formula & symmetry & system & theory & result & experiment \\
\hline
LaPd2Si2 & I4/mmm & Al substituting for Si, under +1.5% of biaxial strain in the (001) plane, 10% Al & PBE & lattice constant a 4.369 Å; lattice constant c 9.903 Å; mean distance from the doped site to its 5 nearest neighbours 2.557 Å; change in volume per atom 0.639 % & - \\
Sc2AlN3 & P-3m1 & C substituting for N (next to 3 Al and 3 Sc), 1 in 12 & PBEsol & lattice constant a 3.092 Å; lattice constant c 7.501 Å; mean distance from the doped site to its 6 nearest neighbours 2.171 Å; change in volume per atom 1.099 % & - \\
cupric oxide (CuO) & P4$_{2}$/mmc & - & PBE & lattice constant a 2.945 Å; lattice constant c 5.160 Å; density 5.904 g/cm³; mean distance to the nearest neighbour 1.958 Å; shortest distance between two atoms 1.958 Å & CuO (tenorite, C2/c): density 6.5 g/cm³ \\
La$_{3}$In$_{4}$Ge & I4/mcm & - & PBEsol & lattice constant a 8.540 Å; lattice constant c 11.99 Å; density 7.205 g/cm³; mean distance to the nearest neighbour 3.012 Å; mean distance from Ge to its 6 nearest neighbours 3.129 Å & a = 8.517, c = 11.902 Å (single crystal, single-crystal X-ray diffraction) \\
chromium nitride (CrN) & I4/mmm & C at the N position, 1 in every 16 substituted & PBEsol & lattice constant a 2.879 Å; lattice constant c 4.066 Å; mean distance from the doped site to its 6 nearest neighbours 1.989 Å; change in volume per atom -0.251 % & - \\
MgSnO$_{2}$ & Pm & In at the Sn position (site 2 of 3), 1 in every 6 substituted & r²SCAN+D3(BJ) & lattice constant a 6.508 Å; lattice constant b 4.064 Å; lattice constant c 6.974 Å; mean distance from the doped site to its 4 nearest neighbours 2.293 Å; change in volume per atom -0.286 % & - \\
tetragonal diiron boride & - & - & PBEsol & lattice constant a 4.990 Å; lattice constant c 4.169 Å; density 7.837 g/cm³; mean distance to the nearest neighbour 2.117 Å; shortest distance between two atoms 2.085 Å & a = 5.109 Å (tetragonal), density 7.43 g/cm³ \\
TaNbW$_{2}$S$_{8}$ & - & nanosheet & PBE & lattice constant a 6.552 Å; lattice constant b 11.37 Å; height between the outermost atoms 3.135 Å & - \\
Fe2CoPd & P4/mmm & - & PBE & lattice constant a 2.754 Å; lattice constant c 6.744 Å; density 8.996 g/cm³; mean distance to the nearest neighbour 2.521 Å; shortest distance between two atoms 2.463 Å & - \\
GaAlNP & R3m & Ge substituting for Al, 1 in 7 & PBE & lattice constant a 3.522 Å; lattice constant c 17.87 Å; mean distance from the doped site to its 3 nearest neighbours 2.496 Å; change in volume per atom 2.164 % & - \\
orthorhombic nickel germanide & Pnma & - & PBE & lattice constant a 5.391 Å; lattice constant b 3.482 Å; lattice constant c 5.836 Å; density 7.963 g/cm³; mean distance to the nearest neighbour 2.352 Å; shortest distance between two atoms 2.352 Å & a = 5.381, b = 3.428, c = 5.811 Å (on the paper's own axes) \\
MoAg & P2$_{1}$/m & W at the Mo position, 1 in every 16 substituted & PBEsol & lattice constant a 2.700 Å; lattice constant b 4.087 Å; lattice constant c 5.817 Å; mean distance from the doped site to its 12 nearest neighbours 2.835 Å; change in volume per atom 0.038 % & - \\
W$_{3}$ReO$_{12}$ & P4/mmm & N at the O position (site 2 of 5), 1 in every 24 substituted & r2SCAN & lattice constant a 7.603 Å; lattice constant c 3.804 Å; mean distance from the doped site to its 2 nearest neighbours 1.869 Å; change in volume per atom 0.388 % & - \\
Sc$_{3}$InN$_{4}$ & P2/c & Ca at the Sc position (site 3 of 3), 16.7% Ca doping & r2SCAN & lattice constant a 5.635 Å; lattice constant b 6.481 Å; lattice constant c 5.664 Å; mean distance from the doped site to its 6 nearest neighbours 2.366 Å; change in volume per atom 3.148 % & - \\
Ge3Si11 & R3m & Al substituting for Si (site 1 of 11), 1 in 33 & PBEsol & lattice constant a 3.894 Å; lattice constant c 66.54 Å; mean distance from the doped site to its 4 nearest neighbours 2.430 Å; change in volume per atom 0.627 % & - \\
HfNbSe$_{4}$ & P2/m & - & PBE+D3(BJ) & lattice constant a 6.060 Å; lattice constant b 3.554 Å; lattice constant c 6.180 Å; density 7.326 g/cm³; mean distance to the nearest neighbour 2.617 Å; β of the conventional cell 90.06 ° & - \\
ordered W$_{0.5}$Mo$_{0.5}$PCl & P3m1, #156 & substitutional O on the Cl site (next to 3 Mo), 1 out of 8 & PBE+D3(BJ) & lattice constant a 3.115 Å; lattice constant c 12.30 Å; mean distance from the doped site to its 3 nearest neighbours 2.044 Å; change in volume per atom -1.201 % & - \\
GaAlB$_{2}$N$_{4}$ & Amm2 & - & r2SCAN & lattice constant a 2.813 Å; lattice constant b 5.621 Å; lattice constant c 8.345 Å & - \\
Co$_{2}$NiSi$_{6}$ & I4/mmm & - & PBE & lattice constant a 3.800 Å; lattice constant c 16.13 Å; density 4.922 g/cm³; mean distance to the nearest neighbour 2.313 Å; shortest distance between two atoms 2.301 Å & - \\
Sc$_{3}$In$_{2}$N$_{5}$ & Immm & - & PBEsol & lattice constant a 3.215 Å; lattice constant b 4.559 Å; lattice constant c 15.98 Å; density 6.162 g/cm³; mean distance to the nearest neighbour 2.238 Å; shortest distance between two atoms 2.192 Å & - \\
BiSbS3 & C2/m & - & PBE+D3(BJ) & lattice constant a 18.35 Å; lattice constant b 3.946 Å; lattice constant c 6.851 Å; density 5.759 g/cm³; mean distance to the nearest neighbour 2.710 Å; β of the conventional cell 97.09 ° & - \\
AuCu3OS & R3m & - & PBE & lattice constant a 6.561 Å; lattice constant c 8.488 Å; density 6.858 g/cm³; mean distance to the nearest neighbour 1.952 Å; shortest distance between two atoms 1.871 Å & - \\
Zr$_{5}$CuPb$_{3}$ & P6$_{3}$/mcm & Au at the Cu position, 1 in every 4 substituted & PBE & lattice constant a 8.807 Å; lattice constant c 5.974 Å; mean distance from the doped site to its 8 nearest neighbours 2.854 Å; change in volume per atom 0.817 % & - \\
K3TaNb2O9 & Amm2 & - & r2SCAN & lattice constant a 3.978 Å; lattice constant b 17.07 Å; lattice constant c 5.706 Å; density 5.382 g/cm³; mean distance to the nearest neighbour 2.088 Å; mean distance from K to its 12 nearest neighbours 2.838 Å & - \\